monoclinic ordered Ge$_{0.25}$Si$_{0.75}$O$_2$ (space group C2), +2% (001) biaxial strain, out-of-plane dimension fixed by DFT (PBEsol) → hole conductivity effective mass (directional harmonic mean) 2.345 m₀, energy relative to the unstrained structure 1.376 meV atom⁻¹, mean in-plane stress (negative in compression) 0.992 GPa
rock-salt CdS (space group Fm-3m) by hybrid DFT (HSE06) → computed direct band gap 2.996 eV [experiment: CdS (P63mc): band gap 2.4 eV (295 K)]
trigonal Cd$_3$S$_2$Se (space group P3m1), under uniaxial strain of +2% in the [0001] direction by DFT (PBEsol) → average volume per atom 26.1 A^3/atom
orthorhombic PbSrTi$_2$O$_6$ (space group Amm2) by MACE-MPA-0 (machine-learned potential) → E$_f$ -2.88 eV atom⁻¹
cubic Sr$_2$TiSnO$_6$ (space group Fm-3m), under uniaxial strain of -2.4% in the [110] direction by WC → computed direct band gap 3.044 eV
monoclinic Al$_4$GeO$_8$ (space group C2/m) by DFT (PBEsol) → electron effective mass m* 0.41 m₀
orthorhombic Al$_3$GaP$_2$As$_2$ (space group Fmm2) by DFT (PBEsol) → average volume per atom 22.0 A^3/atom
orthorhombic BaZrNi$_8$Sn$_2$ (space group Cmmm) by MACE-MPA-0 (machine-learned potential) → bulk modulus B$_0$ 120 GPa
orthorhombic ordered Na$_{0.5}$Li$_{0.5}$C (space group Imm2) by PET-OMAD-S (machine-learned potential) → frequency of the lowest Γ-point optical mode (negative values denote imaginary frequencies) 148.2 cm⁻¹
LaScO3 (space group P2/m) by DFT (PBE) → average volume per atom 14.5 A^3/atom [experiment: LaScO3 (Pnma): volume 13.31 Å³/atom (diffraction)]
GaAl2N3 (space group Immm), -1% biaxial strain in the (001) plane by SevenNet-l3i5+D3(BJ) (machine-learned potential) → average volume per atom 8.5 A^3/atom
paraelectric LiNbO$_3$ by DFT (PBE) → hole conductivity effective mass (directional harmonic mean) 1.830 m₀
trigonal Ti$_2$CrN$_3$ (space group P-3m1), [1-100], [0001] shear strain component = +4.5% by PET-OMat-S (machine-learned potential) → energy relative to the unstrained structure 8.519 meV atom⁻¹, shearing stress 6.694 GPa
ZrNb3Si2Ge2 (space group Pmm2) by optB88-vdW → density of states within about 0.2 eV of the Fermi energy 0.509 states/eV per atom
Pb2SSe (space group R-3m), +1% biaxial strain in the (0001) plane by DFT (r2SCAN) → energy relative to the unstrained structure 1.288 meV atom⁻¹, mean in-plane stress (negative in compression) 0.775 GPa
cubic GaP (space group F-43m), using the InP cell parameters by RPBE → shear modulus (VRH average) 30.83 GPa, Young's modulus (Voigt–Reuss–Hill average) 57.09 GPa, C$_{11}$ 55.60 GPa, C$_{12}$ -2.95 GPa, C$_{44}$ 31.92 GPa, Poisson's ratio (Hill) -0.074 [experiment: unstrained GaP (zincblende, F-43m): shear modulus 58 GPa (isotropic polycrystal average), Young's modulus 142.9 GPa (isotropic polycrystal average), Poisson's ratio 0.307]